KFrBr$_2$ [R$\bar{3}$m, rhombohedral] by DFT (PBEsol) -> lowest optical phonon at the zone centre (negative if imaginary) 51.92 cm⁻¹, mean electronic relative permittivity 2.734, long-wavelength refractive index (mean over directions) 1.653, birefringence (extraordinary less ordinary index) 0.013
scheelite-type VYO$_4$, uniaxial ε_[001] = +2%, ε$_⊥$ = 0 by hybrid DFT (HSE06) -> calculated band gap 4.40 eV; vs lab value: unstrained VYO4 (I41/amd): band gap 3.5 eV (host of activated phosphor)
Cs4BeBi2 [R-3m] by DFT (PBEsol) -> elastic Debye temperature 89.69 K
Sr2PdPtH8 [C2/m] by DFT (PBEsol) -> volume 11.8 Å³/atom
inverse Heusler CoFe$_2$Ge by revTPSS -> net magnetic moment 1.26 μB/atom; vs lab value: saturation moment per atom 1.35 μB (polycrystal, 5 K, SQUID magnetometry at 5 T)
In$_2$Sc$_3$Y$_2$N$_7$ [R3m, rhombohedral], biaxially strained by -4.5% in the (0001) plane by DFT (r2SCAN) -> calculated band gap 0.66 eV
Zn$_2$BeMnO$_4$ [I$\bar{4}$2m, tetragonal], -1.6% axial strain in the [110] direction by CAM-B3LYP -> largest spin moment on one atom 4.245 μB, energy relative to the unstrained cell 1.450 meV/atom, uniaxial stress, positive in tension -2.722 GPa
KLaS2 [R-3m], +1.5% uniaxial strain along [1-100] by DFT (r2SCAN) -> static dielectric constant 12.2